{"formula": "BiCaAu", "sg": "F-43m", "xc": "PBEsol", "calculated bandgap [eV]": 0.0}
{"formula": "W2MgSi2", "sg": "P4/mbm", "xc": "HSE06", "calculated bandgap [eV]": 0.0}
{"formula": "NiCN2", "sg": "R-3m", "case": "-1.5% (0001) biaxial strain", "xc": "evGW0@r2SCAN", "calculated bandgap [eV]": 3.4}
{"formula": "Be2SnZn2S5", "sg": "Imm2", "xc": "HSE06", "calculated bandgap [eV]": 0.8}
{"formula": "SbScS2Te", "sg": "Cm", "xc": "PBE0", "calculated bandgap [eV]": 2.0}
{"formula": "ZnMgO2", "sg": "R-3m", "case": "uniaxially strained by +1.6% along [0001], zero transverse strain", "xc": "LDA", "calculated bandgap [eV]": 2.5, "experiment": "Mg0.5Zn0.5O (alloy): band gap 4.5 eV (film, metastable solid solution)"}
{"formula": "SnZn2O4", "sg": "Imma", "xc": "r2SCAN+D3(BJ)", "calculated bandgap [eV]": 0.6}
{"formula": "AlIn2Ti3", "sg": "P4/mmm", "xc": "HSE06", "calculated bandgap [eV]": 0.0}
{"formula": "SnCdAg2Br6", "sg": "R3", "case": "constrained to the Na2CdSnBr6 lattice", "xc": "HSE06", "calculated bandgap [eV]": 3.0}
{"formula": "Pb4SSe2Te", "sg": "P2/m", "case": "under biaxial strain of +1.6% in the (001) plane, other dimensions fixed", "xc": "mBJ", "calculated bandgap [eV]": 0.9}
{"formula": "LuSi2NbO8", "sg": "I-4m2", "xc": "HSE06", "calculated bandgap [eV]": 4.3}
{"formula": "orthorhombic perovskite YLaO3", "case": "pressure: 9 GPa", "xc": "B3LYP", "calculated bandgap [eV]": 6.7}
{"formula": "Be4TeO3", "sg": "P-43m", "xc": "r2SCAN", "calculated bandgap [eV]": 0.2}
{"formula": "MnF3", "sg": "R-3c", "case": "constrained to the CoF3 lattice", "xc": "PBEsol+DMFT", "calculated bandgap [eV]": 1.4}
{"formula": "Al3InN4", "sg": "P3m1", "xc": "TASK", "calculated bandgap [eV]": 2.4}
{"formula": "HgAgCuSiTe4", "sg": "I-4", "xc": "B1WC", "calculated bandgap [eV]": 0.7}
{"formula": "AlGa3As2Sb2", "sg": "P3m1", "xc": "HSE06", "calculated bandgap [eV]": 0.2}
{"formula": "Sc2Hg2Ag2TeS5", "sg": "P1", "xc": "HSE06", "calculated bandgap [eV]": 1.6}
{"formula": "PdNi3Si4", "sg": "Amm2", "case": "+2% biaxial strain in the (100) plane", "xc": "HSE06", "calculated bandgap [eV]": 0.0}
{"formula": "rock-salt CsF", "sg": "Fm-3m", "case": "+2.25% (001) biaxial strain", "xc": "vdW-DF2", "calculated bandgap [eV]": 4.9, "experiment": "unstrained CsF (rocksalt, Fm-3m): band gap 9.9 eV"}
{"formula": "CaGe", "sg": "Cmcm", "case": "+3% (001) biaxial strain", "xc": "HSE06", "calculated bandgap [eV]": 0.0}
{"formula": "SnAl2Rh2", "sg": "P-3m1", "xc": "HSE06", "calculated bandgap [eV]": 0.0}
{"formula": "cubic BAs", "sg": "F-43m", "case": "under +3.38% shear between [110] and [001]", "xc": "r2SCAN0", "calculated bandgap [eV]": 2.4, "experiment": "unstrained BAs (cubic, F-43m): band gap 1.81 eV"}
{"formula": "SnIrSc", "sg": "F-43m", "xc": "PBEsol", "calculated bandgap [eV]": 0.0}
{"formula": "huanzalaite (WMgO4)", "case": "under biaxial strain of +2% in the (001) plane, other dimensions fixed", "xc": "optB88-vdW", "calculated bandgap [eV]": 3.5, "experiment": "unstrained WMgO4 (wolframite, monoclinic, P2/c): band gap 4.06 eV"}
{"formula": "GaCsPH", "sg": "P3m1", "xc": "r2SCAN+D4", "calculated bandgap [eV]": 1.9}
{"formula": "InScY2N4", "sg": "P4/mmm", "case": "under biaxial strain of +3% in the (001) plane, other dimensions fixed", "xc": "HSE06", "calculated bandgap [eV]": 0.3}
{"formula": "Al2SrSe4", "sg": "Cccm", "xc": "HSE06", "calculated bandgap [eV]": 4.1}
{"formula": "Lu3As2S", "sg": "P-3m1", "xc": "PBEsol", "calculated bandgap [eV]": 0.0}
{"formula": "Cu2LaB2C", "sg": "I4/mmm", "case": "constrained to the LaIr2B2C lattice", "xc": "HISS", "calculated bandgap [eV]": 0.0}
{"formula": "Sc2AsTe", "sg": "P63/mmc", "case": "-1% (0001) biaxial strain", "xc": "r2SCAN+D3(BJ)-ATM", "calculated bandgap [eV]": 0.0}
{"formula": "Zn2MgSe2Te", "sg": "Imm2", "xc": "HSE06", "calculated bandgap [eV]": 2.2}